DFT results

Within PBEsol, tetragonal SrIn$_{2}$Ag [No. 123] (under uniaxial strain of +1.5% in the [100] direction) is found to have a lowest ω$_{opt}$(Γ) (< 0 if imaginary) of 70.47 cm-1.
SnMgO2 [Cmc21] (at 1 GPa) was studied in rev-vdW-DF2, where its mass per unit volume equals 5.355 g cm⁻³, its mean NN distance equals 2.088 Å and its mean distance between the magnesium site and the 2 closest atoms equals 2.117 Å.
Within PBE, trigonal Bi$_{8}$Se$_{3}$Te [No. 156] is found to have a calculated energy gap of 0.00 eV.
Within PBE+D3(BJ), hexagonal ZrMoS$_{4}$ [No. 187] (under uniaxial strain of -1.5% in the [11$\bar{2}$0] direction) (remark: doubtful) is found to have a density of states within about 0.2 eV of the Fermi energy of 0.154 states/eV per atom.
Within PBE, triclinic Mg$_{4}$SnGeSi$_{2}$N$_{8}$ [No. 1] (uniaxial ε_[100] = +2.25%, ε$_{⊥}$ = 0) is found to have a mean NN distance of 1.888 Å, a shortest Sn–neighbor distance in the first coordination shell of 2.043 Å and a longest Sn bond length in the first coordination shell of 2.093 Å.
rutile hafnium oxide was studied in vdW-DF2, where its average volume per atom equals 13.3 Å3/atom. Measurements on HfO2 (P21/c) find a volume of 11.53 Å³/atom (diffraction).
Within LDA, trigonal Sn$_{3}$S$_{5}$Se [No. 156] (-2.25% biaxial strain parallel to (0001)) is found to have a hole conductivity effective mass (directional harmonic mean) of 0.481 m₀, an energy difference ΔE with respect to the unstrained lattice of 11.06 meV/atom and an avg. in-plane stress (+ = tension) of -3.717 GPa.
Within SevenNet-l3i5 (machine-learned potential), hexagonal MoSiC$_{2}$ [No. 186] is found to have a compression modulus of 272 GPa.
orthorhombic GdRh$_{2}$Pt$_{2}$ [No. 70] was studied in PBE+U, where its formation energy equals -0.27 eV atom⁻¹.
Within PBE, Mn2P2S3Se3 [R3] (+3% biaxial strain in the (0001) plane) is found to have a calculated energy gap of 0.96 eV.
Within GW (G₀W₀@PBEsol), wurtzite aluminum antimonide is found to have a calculated E$_{g}$^dir of 1.512 eV. As measured, AlSb (F-43m) has a smallest direct gap of 2.21 eV (298 K).
Within PBE0@PBE, a two-dimensional crystal of PbZnSe$_{2}$ (strained +4.5% along both in-plane axes) (remark: doubtful) is found to have a conduction band minimum below the vacuum level of 5.28 eV.
Within PBEsol, tetragonal Mg$_{2}$HgTe$_{3}$ [No. 119] is found to have an electron effective mass m* of 0.11 m₀.
trigonal SnMoSSe$_{3}$ [No. 156] was studied in PBE+D3(BJ), where its formation energy equals -0.34 eV atom⁻¹.
tetragonal KLaTi$_{2}$O$_{6}$ [No. 123] (under uniaxial strain of -3% in the [100] direction) was studied in LDA, where its energy difference ΔE with respect to the unstrained lattice equals 11.14 meV/atom and its uniaxial stress (tension positive) equals -10.33 GPa.
Within PBEsol, hexagonal NbCo$_{6}$Ge$_{6}$ [No. 191] is found to have a formation energy of -0.33 eV atom⁻¹.